As measured, ZrC (Fm-3m) has a volume of 12.98 Å³/atom (298 K, diffraction).
Task: estimate the DFT (PBE) result for rock-salt ZrC in Fm-3m.
Answer: volume per atom 13.1 Å³ per atom